Formula  Symmetry  Case  Theory  Remark  Calculated band gap [eV]  experiment
monoclinic ZnMg8N6  C2/m  -  hybrid DFT (HSE06)  -  2.3  -
Ba3(PO4)2  R-3m  -  DFT (r2SCAN)  -  5.9  -
monoclinic SnHgAg2Se2S2  C2  -  hybrid DFT (HSE06)  -  0.8  -
SrPt4As6  C2/c  -  HSE06 with spin-orbit coupling  -  0.5  -
Bi8TaSb7O32  P-1  -  G0W0 with spin-orbit coupling  -  4.4  -
rock-salt scandium(III) nitride  -  -  hybrid DFT (HSE06)  -  0.9  band gap 0.9 eV
orthorhombic Cr2Bi6O15  Ccc2  -  hybrid DFT (HSE06)  -  3.3  -
alpha-lithium metagallate  R-3m  -  QSGW  -  8.2  LiGaO2 (Pna21): band gap 5.2 eV
Gd7LuGa8O24  Cm  -  DFT (r2SCAN)  -  4.6  -
monoclinic lithium lead triiodide  P21/m  -  DD-r²SCANH with spin-orbit coupling  -  3.2  -
SmCu2Si2  I4/mmm  -  DFT (r2SCAN)  4f levels left out  0.0  -
rhombohedral GaMg2SbO6  R3  -  DFT (r2SCAN)  -  4.0  -
orthorhombic Ag2GeTeS2  Imm2  -  hybrid DFT (HSE06)  -  1.0  -
Hg2Ge2Sb3P  C2  -  hybrid DFT (HSE06)  -  0.0  -
triclinic TiGe15Te8Se8  P1  -  hybrid DFT (HSE06)  -  0.8  -
orthorhombic Ti2CaBaO6  Amm2  -  G0W0 with spin-orbit coupling  -  4.1  -
monoclinic Sr3OTe2  C2/c  -  DD-RSH-CAM with spin-orbit coupling  -  3.7  -
alpha-W2La2O9  -  -  hybrid DFT (HSE06)  -  4.6  -
cubic Ga5Sc3O12  Ia-3d  -  evGW0  -  6.7  -
monoclinic Co13Fe2  C2/m  -  DFT (r2SCAN)  -  0.0  -
rhombohedral PbTl2S2  R-3m  -  hybrid DFT (HSE06)  -  0.5  -
tetragonal AlHfRh2  I4/mmm  -  DFT (r2SCAN)  -  0.0  -
monoclinic V8AgCa7O16  C2  -  hybrid DFT (HSE06)  -  1.6  -
triclinic NiTe7Se8O32  P1  -  hybrid DFT (HSE06)  -  3.7  -
tetragonal lead(II) titanate  -  -  HSEsol  -  2.9  -
rhombohedral In7Sc24SbS48  R3  -  r²SCANh  -  1.9  -
monoclinic BaMg2P2O8  P21/c  ISPIN = 1  r²SCAN0  -  7.8  -
pyrochlore Y2Ti2O7  Fd-3m  -  hybrid DFT (HSE06)  -  4.5  -
chalcopyrite lithium gallium diselenide  -  -  hybrid DFT (HSE06)  -  3.2  band gap 3.4 eV (powder, optical band gap)
trigonal Bi3AgTe5  P3m1  -  hybrid DFT (HSE06)  -  0.6  -
OsPt15Si8  F-43m  -  DFT (r2SCAN)  -  0.0  -
cubic VY3O6  Ia-3  -  r²SCAN+U  -  1.6  -